Computed values

formula	space group	functional	result	measured
Sb2TeSe2	R3m, rhombohedral	HSE06+D3	atomic volume 27.8 Å3/atom	volume 28.79 Å³/atom (diffraction)
SrLaCr2As4	P2_1/m, monoclinic	DFT (PBE)	atomic volume 22.1 Å3/atom	-
BaPtPbF	P4/nmm, tetragonal	DFT (r2SCAN)	atomic volume 24.8 Å3/atom	-
FeO	P-1	r2SCAN+U	enthalpy of formation -1.40 eV atom⁻¹	FeO (Fm-3m): formation enthalpy -63.7 kcal/mol (nominal FeO)
AgCuF6	R-3, rhombohedral	DFT (r2SCAN)	enthalpy of formation -1.41 eV atom⁻¹	-
Mo2FeB2	Immm, orthorhombic	DFT (r2SCAN)	maximum on-site magnetic moment 1.82 μ_B; saturation magnetisation μ_0M_s 0.00 T; magnitude of the spin polarization at the Fermi level 0.0 %; energetic preference for ferromagnetism over the lowest-lying alternative ordering -10 meV per magnetic atom	-
β-RbCrCl3	C2/m	r2SCAN+U	net spin moment 0.00 μ_B/atom	-
Sr5(BO3)3Cl	C222_1, orthorhombic	an optimally tuned hybrid with spin-orbit coupling	computed band gap 7.23 eV	-